First-principles data

Sc4AgNi2Hg (R-3m); DFT (PBEsol); bulk modulus B$_0$ 104 GPa
CaReSb2 (P4/nmm); DFT (PBEsol); E$_{form}$ -0.19 eV/atom
Hf6PtAl2 (P-62m), -0.8% uniaxial strain along [1-100]; DFT (PBEsol); reflectance (589 nm) 53.43 %; real part of the complex refractive index at 589 nm 3.984; 589 nm extinction coefficient 3.063; real part of the complex refractive index at 193 nm 1.547; 193 nm extinction coefficient 2.048
CoPd$_5$ (#155); TASK (remark: doubtful: the run may have ended in a false, metastable or unconverged electronic or spin state); DOS within ~0.2 eV of E$_F$ 1.024 states/eV per atom; spin polarization near E$_F$ -73.69 %; maximum spin magnetic moment on a single atom 2.382 μ_B
Mn$_4$Fe$_2$GaSn (#47); r2SCAN-L; calculated band-gap energy 0.00 eV
LaNiRhSn$_2$ (#129); PET-OMat-S (machine-learned potential); atomic volume 21.2 Å3/atom
Ge$_7$Si$_6$C$_3$ (#160), at 6 GPa; DFT (PBEsol); atomic volume 16.3 Å3/atom
rutile magnesium difluoride, +2% biaxial strain in the (110) plane; GW (G₀W₀@PBEsol); calculated smallest valence-to-conduction band gap at the same k-point 11.18 eV; vs expt.: unstrained MgF2 (P42/mnm): band gap 12.4 eV (reflectance)